DFT results

## Sn$_{2}$GePb$_{5}$ (#6)
PET-MAD-S 1.6 (machine-learned potential) results
formation energy: 0.16 eV/atom

## CoNiAg (#44), on the lattice of CoNiCu
r2SCAN results
total magnetic moment per atom: 0.81 μ_B/atom

## WReS$_{4}$ (#187)
rVV10 results
cell volume per atom: 18.6 Å³ per atom

## Sn$_{3}$WS$_{2}$Se$_{3}$ (#156)
rVV10 results
minimum optical phonon frequency ω$_{min}$ at the Γ point (imaginary modes negative): 18.33 cm-1

## LaGa3 (Pmmn)
PBEsol results
minimum optical phonon frequency ω$_{min}$ at the Γ point (imaginary modes negative): 76.06 cm-1
electron-phonon coupling parameter: 0.316
electron MFP at room temperature: 10.37 nm

## La$_{2}$RhAu (#38)
PBEsol results
bulk modulus B$_{0}$: 80 GPa

## B$_{3}$As$_{2}$Sb (#156)
r2SCAN results
cell volume per atom: 15.2 Å³ per atom

## δ′-Ti2N (I41/amd), -3% biaxial strain in the (100) plane
LDA results
minimum optical phonon frequency ω$_{min}$ at the Γ point (imaginary modes negative): 228.3 cm-1

## MgAl$_{2}$Se$_{4}$ (#121), +3% biaxial strain in the (001) plane
r2SCAN+D3(BJ) results
E$_{strained}$ − E$_{unstrained}$: 11.20 meV atom⁻¹
half-trace of the in-plane stress tensor (compression negative): 2.316 GPa

## ε-Ag$_{3}$Sn, +1.5% uniaxial strain along [010]
PBEsol results
density of states within about 0.2 eV of the Fermi energy: 0.255 states/eV per atom
E$_{strained}$ − E$_{unstrained}$: 1.137 meV atom⁻¹
σ$_{uniaxial}$ (tensile > 0): 1.138 GPa

## CsRbCaCl4 (I4mm)
PET-OMat-S (machine-learned potential) results
remark: without LO-TO splitting
maximum zone-center phonon frequency (no LO-TO splitting): 261 cm-1

## LaPdGe2Si (I4mm), +1% biaxial strain in the (100) plane
r2SCAN results
cell volume per atom: 19.7 Å³ per atom

## Sc$_{2}$TaPt$_{3}$ (#71)
SevenNet-l3i5 (machine-learned potential) results
minimum optical phonon frequency ω$_{min}$ at the Γ point (imaginary modes negative): 12.90 cm-1

## Cd3Hg2SeTe4 (R3m)
PBEsol results
minimum optical phonon frequency ω$_{min}$ at the Γ point (imaginary modes negative): 16.88 cm-1
directionally averaged lattice thermal conductivity κ$_{L}$ at room temperature: 1.700 W/m-K
phonon thermal conductivity perpendicular to the c-axis at room temperature: 1.893 W/m-K
orientation-averaged phonon thermal conductivity at room temperature for isotopically pure material: 1.710 W/m-K

## V$_{4}$CrMn (#123)
HSE06 results
remark: without LO-TO splitting
maximum zone-center phonon frequency (no LO-TO splitting): 361 cm-1

## kagome iron germanide, -3% biaxial strain in the (10-10) plane
PBEsol+DMFT results
largest paramagnetic-state d-shell local moment at long times: 1.178 μ_B
highest instantaneous on-site magnetic moment of the d electrons: 1.991 μ_B
effective mass enhancement: 2.692

## Rb$_{2}$SCl$_{6}$ (#225)
PET-MAD-S 1.6 (machine-learned potential) results
formation energy: -1.23 eV/atom

## diamond-cubic germanium (#227)
PBEsol results
cell volume per atom: 22.9 Å³ per atom
lab value: volume 22.64 Å³/atom (298 K, diffraction)

## tantalum phosphide (TaP) (#109), -2.4% uniaxial strain along [110]
PET-MAD-S 1.6+D3(BJ) (machine-learned potential) results
minimum optical phonon frequency ω$_{min}$ at the Γ point (imaginary modes negative): 134.7 cm-1

## ordered Hg$_{0.5}$Zn$_{0.5}$S (#33), +2% biaxial strain in the (001) plane, other dimensions held
PET-MAD-S 1.6 (machine-learned potential) results
minimum optical phonon frequency ω$_{min}$ at the Γ point (imaginary modes negative): 27.90 cm-1

## beryllium oxide (BeO) (#136), -1% uniaxial strain along [001]
PBEsol results
E$_{strained}$ − E$_{unstrained}$: 1.027 meV atom⁻¹
σ$_{uniaxial}$ (tensile > 0): -4.170 GPa

## CaMg$_{2}$S$_{3}$ (#164)
r2SCAN results
cell volume per atom: 19.3 Å³ per atom

## HfRhAu$_{2}$ (#123)
HISS results
bulk modulus B$_{0}$: 196 GPa

## BaAs2Bi (C2/m)
LDA results
cell volume per atom: 29.1 Å³ per atom

## HfO2 (Pca21), +2% biaxial strain in the (100) plane, other dimensions held
PET-OMAD-S (machine-learned potential) results
E$_{strained}$ − E$_{unstrained}$: 14.00 meV atom⁻¹
half-trace of the in-plane stress tensor (compression negative): 10.16 GPa

## Ga2GeSe (I-42d), at 2 GPa
r2SCAN results
computed bandgap: 1.04 eV

## Zr2WIn (P4/mmm)
PET-OMat-S (machine-learned potential) results
remark: without LO-TO splitting
maximum zone-center phonon frequency (no LO-TO splitting): 214 cm-1

## Rh2CuIn3 (Cmmm)
r2SCAN results
remark: without LO-TO splitting
maximum zone-center phonon frequency (no LO-TO splitting): 197 cm-1

## Sc$_{3}$HfAl$_{8}$ (#156)
PBEsol results
density of states within about 0.4 eV of the Fermi energy: 0.543 states/eV per atom
isotropic shear modulus μ (Hill approximation): 76.09 GPa
E$_{Hill}$: 181.9 GPa
elastic stiffness constant C$_{11}$: 212.2 GPa
elastic stiffness constant C$_{12}$: 44.78 GPa
elastic stiffness constant C$_{13}$: 48.83 GPa

## La$_{4}$Ga$_{2}$O (#139)
BLYP results
cell volume per atom: 29.3 Å³ per atom

## Sc$_{3}$TlIn$_{2}$Te$_{6}$ (#12)
PET-OMat-S (machine-learned potential) results
polycrystalline transverse sound velocity: 1.873 km s⁻¹
elastic-constant Debye temperature T$_{D}$: 195.7 K

## KNaMg2As2 (P4mm)
PBEsol results
remark: doubtful
average high-frequency dielectric constant: 7.783
directionally averaged lattice thermal conductivity κ$_{L}$ at room temperature: 1.718 W/m-K
phonon thermal conductivity perpendicular to the c-axis at room temperature: 2.249 W/m-K
c-axis lattice thermal conductivity at room temperature: 0.657 W/m-K
orientation-averaged phonon thermal conductivity at room temperature for isotopically pure material: 1.755 W/m-K
mean long-wavelength refractive index: 2.790